Simulation summary

* Ge2ScSbTe5 in Cm: HSE calculated band gap 0.52 eV
* SnGeSi4O12 in C2: GLLB-SC calculated band gap 6.82 eV
* ordered Y3Sc0.5Ga0.5N4 in C2/m, +3% [010] uniaxial strain: LDA calculated band gap 0.21 eV
* Mn2AuPd in Pmmm: optB86b-vdW calculated band gap 0.00 eV
* Ni2Cu in I4/mmm, +2% biaxial strain in the (001) plane: TPSS calculated band gap 0.00 eV
* LaYO3 in P3m1, -1.2% biaxial strain in the (0001) plane: GW (G₀W₀@PBE) calculated band gap 5.90 eV
* orthorhombic perovskite BaZrS3: PBE0@PBE calculated band gap 2.67 eV; vs observed: band gap 1.92 eV (single crystal, 295 K, band-to-band photoluminescence)
* GaP in R-3m, at 8 GPa: GW (G₀W₀@PBE) calculated band gap 1.16 eV; vs observed: GaP (zincblende, F-43m) at ambient pressure: band gap 2.25 eV (indirect)
* B1 YbTe: PBEsol+SOC calculated band gap 0.00 eV; vs observed: optical gap 1.8 eV (optical absorption)
* CaPbTi2O6 in P4mm: r²SCAN calculated band gap 2.37 eV
* Mo2Al in I4/mmm, constrained to the Cr2Al lattice: GGA-PBEsol calculated band gap 0.00 eV
* ordered Hg0.5Zn0.5S in P-3m1: rev-vdW-DF2 calculated band gap 0.44 eV
* Bi2CuSn in Pm, on the lattice of In2CuSn: LDA calculated band gap 0.00 eV
* ZnO in F-43m: GW (G₀W₀@LDA) calculated band gap 2.16 eV; vs observed: band gap 3.27 eV (zinc blende)
* TaSiAs in P4/nmm, (001)-plane biaxial strain: +1%, cell clamped out of plane: LDA calculated band gap 0.00 eV
* chalcopyrite CuGaSe2, +0.5% [110] uniaxial strain: revPBE+D3(BJ) calculated band gap 0.16 eV; vs observed: unstrained CuGaSe2 (chalcopyrite, I-42d): band gap 1.68 eV
* TaWC in C2/m, -3.6% biaxial strain parallel to (001): LDA calculated band gap 0.00 eV
* FeIr in R-3m, -3% biaxial strain parallel to (0001): GGA-PBEsol calculated band gap 0.00 eV
* VTaC2 in I41/amd, +2% uniaxial strain along [100]: AM05 calculated band gap 0.00 eV
* Ba3SrTa2O9 in P-3m1, -1% biaxial strain in the (11-20) plane: HSE06@PBE calculated band gap 5.17 eV
* BiSbSeTe2, sheet: rSCAN calculated band gap 0.94 eV
* ZrPtS4 in P2/m, -3% biaxial strain parallel to (100): LDA calculated band gap 0.21 eV
* ordered MoS0.75Se0.75Te0.5 in P3m1: HSE calculated band gap 0.71 eV
* W2MoN3 in P-6m2, -2% uniaxial strain along [1-100]: LAK calculated band gap 0.00 eV